DFT results

According to PBE, Fe2 Pd1 Pt1 in P4/mmm has an average DOS within approximately ±0.4 eV of the Fermi level of 0.767 states/eV per atom, a spin polarization around the Fermi energy of -52.09 %, a maximum atom-resolved spin moment of 2.969 μB and an energy relative to the Pmmm ordering of -1.372 meV atom⁻¹.
According to PBEsol, B8 Cr1 Mn1 in C2/m ((001) in-plane biaxial strain of +1%) has a lattice constant a of 7.217 Å, a length of lattice vector b of 2.907 Å, a cell parameter along the c axis of 7.100 Å, a crystallographic density D_x of 4.361 g cm⁻³, an average nearest-neighbour interatomic distance of 1.791 Å and a shortest B–neighbor distance in the first coordination shell of 1.719 Å.
At the r2SCAN level, Re2 S1 Se3 in P3m1 shows an average DOS within approximately ±0.2 eV of the Fermi level of 0.692 states/eV per atom.
At the PBEsol level, Cu1 Mo9 Pt1 Ru1 in P4mm shows a heat of formation of 0.1 eV atom⁻¹.
According to PBE, Al1 Ga1 N2 in P3m1 (ordered P3m1 structure with 50% unlike-atom pairs) has a ΔE relative to the P3m1 ordered structure (25% unlike pairs) of 1.130 meV atom⁻¹.
At the PBEsol level, In4PAs3 in Pmm2 shows a θ_D^el of 246.5 K.
According to MS2, C2 Mo1 Zr1 in P4/mmm ((001) plane strained biaxially by +1.5%, remaining dimensions unchanged) has an average DOS within approximately ±0.2 eV of the Fermi level of 0.435 states/eV per atom and an average band velocity magnitude at E_F of 6.195 10⁵ m/s.
According to SevenNet-l3i5 (machine-learned potential), AlTaO4 in Cmmm has a mean atomic volume of 11 Å^3/atom. Experimentally, AlTaO4 (C2/m) has a volume of 11.73 Å³/atom (diffraction).
According to PET-OMAD-S+D3(BJ) (machine-learned potential), hafnium zirconate in Pmmn ((001) in-plane biaxial strain of -2%) has a strain energy of 16.32 meV atom⁻¹ and a mean in-plane stress σ_∥ (positive = tensile) of -12.62 GPa.
At the PET-MAD-S 1.6 (machine-learned potential) level, As1 Ga1 In2 Sb2 in Pm shows a wavenumber of the lowest-lying optical phonon at the Brillouin zone centre (negative if imaginary) of 35.82 cm-1.
According to GFN1-xTB (tight binding), Sn7Ge in P-43m (+1.5% biaxial strain in the (110) plane) has a strain energy of 4.458 meV atom⁻¹ and a mean in-plane stress σ_∥ (positive = tensile) of 1.355 GPa.
At the PBE level, Ge1 O4 Zr1 in P2₁/m (-2% uniaxial deformation along [010]) shows a theoretical lowest direct bandgap of 3.753 eV.
At the WC level, wolframite-type scandium orthoniobate shows a heat of formation of -3.2 eV atom⁻¹.
According to PBE, Mo1 N2 Zr1 in P-3m1 (uniaxial [1-100] strain of +2%, laterally clamped) has an average DOS within approximately ±0.2 eV of the Fermi level of 0.358 states/eV per atom, an average band velocity magnitude at E_F of 3.306 10⁵ m/s, a strain energy of 5.867 meV atom⁻¹ and a tension-positive uniaxial stress of 8.525 GPa.
According to PBE, tellurium(IV) oxide in P2₁2₁2₁ (remark: doubtful: it relaxed to a cell whose proportions differ from the given one's by over 8%) has a ΔE relative to P41212 of 14.57 meV atom⁻¹.
At the PBEsol level, Ga1 Mn1 Pt2 in Fm-3m shows a crystallographic density D_x of 14.74 g cm⁻³, an average nearest-neighbour interatomic distance of 2.661 Å, a lattice constant a of 6.145 Å and an average distance from the Pt site to its 8 nearest neighbors of 2.661 Å. In the lab, it shows a = 6.16 Å (L21, 298 K).
According to PBE, rhombohedral tetraaluminium tricarbide ((11-20) in-plane biaxial strain of +3%) has a strain energy of 21.76 meV atom⁻¹ and a mean in-plane stress σ_∥ (positive = tensile) of 9.602 GPa.
According to CHGNet 0.3.0 (machine-learned potential), Fe2 O4 Pb1 in Cc (+0.75% [010]/[001] shear strain) has a strain energy of 0.040 meV atom⁻¹ and a shear stress τ of 0.096 GPa.
According to PBE, Ag1 Cs2 F6 Ga1 in Fm-3m has a bulk modulus K of 46 GPa.
According to PBE+U, Cu1 O4 P1 V1 in P2₁/c has a heat of formation of -2.1 eV atom⁻¹.
At the PBEsol level, As1 Na1 in P4/mmm shows a mean atomic volume of 20 Å^3/atom.
At the PBEsol+D3(BJ) level, Ag1 Al1 S1 Se1 in Cc ((010) in-plane biaxial strain of -1.5%) shows an average electron effective mass of 0.17 m_0.
At the PET-OMat-S (machine-learned potential) level, Au3CuNi2Sn2 in Amm2 shows a modulus of rigidity (Hill average) of 25.82 GPa, a Young's modulus E in the Hill approximation of 71.02 GPa, a Poisson's ratio (Hill) of 0.375, an aggregate compressional wave velocity V_P of 3.258 km/s, an isotropic aggregate V_S of 1.456 km/s and a θ_D^el of 189.5 K.
At the PBEsol level, In1 N2 Sc1 in R-3m shows a single-crystal elastic constant C13 of 101.8 GPa, a single-crystal elastic constant C33 of 358.8 GPa and a single-crystal elastic constant C44 of 85.78 GPa.
According to HSE06, Bi2O2Se in I4/mmm has a theoretical lowest direct bandgap of 2.235 eV.
At the PBE+D2 level, C2 Fe1 Li1 O6 in R32 shows a net magnetic moment μ of 0.5 μB/atom.
According to LDA (VWN), Fe2 Pd5 Pt1 in P4/mmm has a theoretical E_gap of 0.0 eV.
According to PBE, a 2D slab of Br6 Mg2 Sn1 (isotropic in-plane strain of +3%) has an electron affinity of 3.7 eV.
At the vdW-DF level, Se4 Ta1 W1 in P-3m1 shows an average DOS within approximately ±0.4 eV of the Fermi level of 0.350 states/eV per atom.
According to PBE+U, RbCr3F10 in Pmma has a mean atomic volume of 13 Å^3/atom.
At the GW (G0W0 from LDA) level, 2H-PbI2 in P-3m1 (-1.5% biaxial strain in the (0001) plane) shows a theoretical lowest direct bandgap of 3.123 eV. Experiment gives unstrained PbI2 (P-3m1) a band gap of 2.34 eV (298 K).
At the PBE+D3(BJ) level, Re2S3Se in P3m1 shows a heat of formation of -0.3 eV atom⁻¹.